Ga$_8$Nb$_7$PO$_{32}$ (20$\bar{1}$) [Cm] by DFT (r2SCAN) → surface energy σ 0.53 J/m²
SrS3 [P-421m] by DFT (r2SCAN) → modulus of elasticity in shear 26 GPa, E-modulus 64 GPa
Hg2CdSeS2 [Imm2] by hybrid DFT (HSE06) → calculated band gap E$_g$ 0.72 eV
Rh4Zn3Al [P4/mmm] by DFT (r2SCAN) → calculated band gap E$_g$ 0.00 eV
InGaO$_2$ [Ima2] by DFT (r2SCAN) → modulus of elasticity in shear 36 GPa, E-modulus 91 GPa
IrO3 [R-3c], reaction: release_O2 by the RPA on a reaction (on r2SCAN's orbitals, with some energies from r2SCAN) (remark: from its rivals) → energy cost of O$_2$ loss within the random-phase approximation (RPA) -0.63 eV per molecule
GaAl2N3 [Cm], (111) surface by DFT (r2SCAN) → surface energy σ 2.23 J/m²
Zr3Ga [P42/n], (110) surface by DFT (r2SCAN) → ΔE_F* (r2SCAN) -2.80 eV
Zr$_{16}$O [P$\bar{3}$m1], spin polarization neglected by DFT (r2SCAN) → formation energy per atom -0.34 eV per atom
monoclinic Ag$_3$VO$_4$ by hybrid DFT (HSE06) → volume per atom 15.4 Å³/atom; vs experiment: volume 14.58 Å³/atom (100 K, diffraction)
Al$_2$SnO$_5$ [Cmcm] by r2SCAN+rVV10 → single-particle level of the hole polaron measured from the VBM 2.67 eV, STH binding energy 1.06 eV
Ni$_2$Mo$_3$O$_8$ [P6$_3$mc] by hybrid DFT (HSE06) → calculated band gap E$_g$ 2.85 eV; vs experiment: band gap 1.7 eV (polar hexagonal A2Mo3O8 (kamiokite type), single crystal, optical transmittance)
Na3SrTa4O12 [Amm2] by DFT (r2SCAN) → formation energy per atom -2.98 eV per atom
AgPd$_3$O$_4$ [Pm$\bar{3}$n] by DFT (r2SCAN) → formation energy per atom -0.47 eV per atom
Tb$_2$Se$_3$ [Pnma] by HSE06 with spin-orbit coupling where it matters, at 300 K (remark: without spin-orbit coupling) → HSE06 hole DOS mass 0.66 m_0
BeAlSiO4(OH) [P21/c] by DFT (r2SCAN) → mass density 3.09 g/cc, energy relative to competing phases -3 meV per atom, atomisation energy per atom 5.97 eV per atom; vs experiment: density 3.1 g/cm³ (euclase, monoclinic)
La$_3$Sb$_2$S [Fddd] by r2SCAN+rVV10 → compression modulus 64 GPa
ThTi$_2$O$_6$ [C2/c] by DFT (r2SCAN) → compression modulus 175 GPa
CsCl-type FeCo, v$_{\mathrm{Co}}^{0}$, Co-rich growth conditions by DFT (r2SCAN) → E$_{form}$ 2.01 eV
Ti$_4$GeSi$_7$ [P$\bar{1}$] by DFT (r2SCAN) → surface energy for the energetically favored orientation and termination 1.31 J/m², work function Φ for the most stable facet and termination 4.17 eV
Bi2Ga4O9 [Pbam] by hybrid DFT (HSE06) → calculated band gap E$_g$ 4.24 eV; vs experiment: band gap 2.75 eV (powder)
Pd$_2$Se [Pnma] by r2SCAN+rVV10 → mass density 9.87 g/cc, energy relative to competing phases 94 meV per atom, atomisation energy per atom 4.05 eV per atom, DOS at the Fermi level 0.56 per eV per atom
Ti$_4$NbN$_4$ (001) [I4/m] by DFT (r2SCAN) → ΔE_H* (r2SCAN) -0.56 eV, ΔE_OH* (r2SCAN) -1.451 eV, r2SCAN adsorption energy of H relative to that of OH 0.89 eV
Ba2ZnGe2O7 [P-421m] by hybrid DFT (HSE06) → calculated band gap E$_g$ 5.04 eV
Na$_2$Se$_2$O$_7$ [P$\bar{1}$] by r2SCAN+rVV10 → total magnetic moment per atom 0.00 μ_B/atom
Ti$_3$GeO$_8$ [C222] by r2SCAN+rVV10 → compression modulus 203 GPa
As$_4$Te$_3$Se$_3$ [Cm] by r2SCAN+rVV10 → mass density 5.88 g/cc, energy relative to competing phases 12 meV per atom, atomisation energy per atom 2.85 eV per atom
MnPt$_6$Sb [Fm$\bar{3}$m] by DFT (r2SCAN) → volume per atom 15.8 Å³/atom
SrMgCu$_4$ [F$\bar{4}$3m] by DFT (r2SCAN) → mass density 6.13 g/cc, energy relative to competing phases 89 meV per atom, atomisation energy per atom 3.19 eV per atom, DOS at the Fermi level 0.68 per eV per atom
GdCuPb [P63/mmc] by DFT (r2SCAN) → mass density 10.28 g/cc, energy relative to competing phases 67 meV per atom, atomisation energy per atom 4.00 eV per atom, DOS at the Fermi level 0.23 per eV per atom
ZnHfO3 [R3c] by DFT (r2SCAN) → mass density 8.40 g/cc, energy relative to competing phases 70 meV per atom, atomisation energy per atom 6.14 eV per atom
Sc3Co2Si3 [Cmcm], (010) surface by DFT (r2SCAN) → adsorption energy of intact CH$_4$ (r²SCAN) -0.21 eV